{"formula": "K4Na2LiAl3Ge2O12", "sg": "P1, no. 1", "xc": "DFT (r2SCAN)", "enthalpy of formation [eV per atom]": -2.35}
{"formula": "Cs4Mg3As2S2", "sg": "P2", "xc": "HSE06+D3", "enthalpy of formation [eV per atom]": -1.01}
{"formula": "ZrPt", "sg": "P63/mmc, no. 194", "xc": "DFT (r2SCAN)", "enthalpy of formation [eV per atom]": -0.99, "measured": "ZrPt (Cmcm): formation enthalpy -190 kJ/mol"}
{"formula": "HfGeTe", "sg": "P4/nmm, no. 129", "xc": "DFT (r2SCAN)", "enthalpy of formation [eV per atom]": -0.76}
{"formula": "MnAlSi", "sg": "P4/nmm, no. 129", "xc": "DFT (r2SCAN)", "enthalpy of formation [eV per atom]": -0.28}
{"formula": "NaAg2Te2", "sg": "P-3m1, no. 164", "xc": "DFT (r2SCAN)", "enthalpy of formation [eV per atom]": -0.38}
{"formula": "Fe2Ga5N7", "sg": "Imm2, no. 44", "xc": "DFT (r2SCAN)", "enthalpy of formation [eV per atom]": -0.45}
{"formula": "In7AsP6", "sg": "R3, no. 146", "xc": "r²SCAN+rVV10", "enthalpy of formation [eV per atom]": -0.35}
{"formula": "wurtzite ZnO", "sg": "P63mc, no. 186", "xc": "DFT (r2SCAN)", "enthalpy of formation [eV per atom]": -1.63, "measured": "formation enthalpy -348.28 kJ/mol (zincite, 298 K)"}
{"formula": "PoO2", "sg": "Pbca, no. 61", "xc": "DFT (r2SCAN)", "enthalpy of formation [eV per atom]": -1.06, "measured": "PoO2 (Fm-3m): formation enthalpy -60 kcal/mol, or -0.867 eV/atom (298 K)"}
{"formula": "WTcIr2", "sg": "Ama2", "xc": "DFT (r2SCAN)", "enthalpy of formation [eV per atom]": -0.32}
{"formula": "ScFeP", "sg": "Pnma, no. 62", "xc": "DFT (r2SCAN)", "enthalpy of formation [eV per atom]": -1.07}
{"formula": "vacancy-ordered double perovskite Cs2SnI6", "xc": "r²SCAN+rVV10", "enthalpy of formation [eV per atom]": -1.08}
{"formula": "Sr3Y8CrF32", "sg": "P1, no. 1", "xc": "r²SCAN0", "enthalpy of formation [eV per atom]": -4.40}
{"formula": "NpZrC2", "sg": "R-3m", "case": "no spin", "xc": "DFT (r2SCAN)", "enthalpy of formation [eV per atom]": -0.36}
{"formula": "BaPb7Zr7TcO24", "sg": "R3, no. 146", "xc": "DFT (r2SCAN)", "enthalpy of formation [eV per atom]": -2.67}
{"formula": "SbO(PO4)", "sg": "P4/n, no. 85", "xc": "r²SCAN+rVV10", "enthalpy of formation [eV per atom]": -1.96}
{"formula": "Y3RuSi3", "sg": "C2/m, no. 12", "xc": "DFT (r2SCAN)", "enthalpy of formation [eV per atom]": -0.92}
{"formula": "CoAl3O6", "sg": "Ia-3, no. 206", "xc": "DFT (r2SCAN)", "enthalpy of formation [eV per atom]": -2.76}
{"formula": "Nb2O5", "sg": "C2/c, no. 15", "xc": "DFT (r2SCAN)", "enthalpy of formation [eV per atom]": -2.89, "measured": "Nb2O5 (Ta2O5 type): formation enthalpy -1904 kJ/mol, or -2.819 eV/atom (298 K)"}
{"formula": "Si4O7", "sg": "C2/c, no. 15", "xc": "DFT (r2SCAN)", "enthalpy of formation [eV per atom]": -2.75}
{"formula": "Ba2ScGaSnO3", "sg": "P4/nmm", "xc": "DFT (r2SCAN)", "enthalpy of formation [eV per atom]": -2.43}
{"formula": "CaFe2B4", "sg": "Immm, no. 71", "xc": "DFT (r2SCAN)", "enthalpy of formation [eV per atom]": -0.14}
{"formula": "Sr10V6O25", "sg": "P-6, no. 174", "xc": "DFT (r2SCAN)", "enthalpy of formation [eV per atom]": -3.10}
{"formula": "RbTa9C9", "sg": "P4/mmm, no. 123", "xc": "DFT (r2SCAN)", "enthalpy of formation [eV per atom]": -0.55}
{"formula": "NbPtAl", "sg": "P63/mmc", "xc": "DFT (r2SCAN)", "enthalpy of formation [eV per atom]": -0.76}
{"formula": "Zr3As", "sg": "P42/n, no. 86", "case": "non-spin-polarized", "xc": "DFT (r2SCAN)", "enthalpy of formation [eV per atom]": -0.83}
{"formula": "Ni3Sb", "sg": "P-4m2, no. 115", "xc": "DFT (r2SCAN)", "enthalpy of formation [eV per atom]": -0.01, "measured": "Ni3Sb (δ, Pmmn): formation enthalpy -75.3 kJ/mol, or -0.195 eV/atom"}
{"formula": "LaCo2Si2", "sg": "P21/c, no. 14", "xc": "DFT (r2SCAN)", "enthalpy of formation [eV per atom]": -0.64}
{"formula": "Pt10As3Te17", "sg": "Pm", "case": "no spin", "xc": "DFT (r2SCAN)", "enthalpy of formation [eV per atom]": -0.40}
{"formula": "ZrF2", "sg": "P63/mmc, no. 194", "xc": "r²SCAN+D4", "enthalpy of formation [eV per atom]": -3.16}
{"formula": "Ni3In", "sg": "P63/mmc, no. 194", "xc": "r²SCAN+rVV10", "enthalpy of formation [eV per atom]": -0.07, "measured": "formation enthalpy -47.1 kJ/mol (at 298 K)"}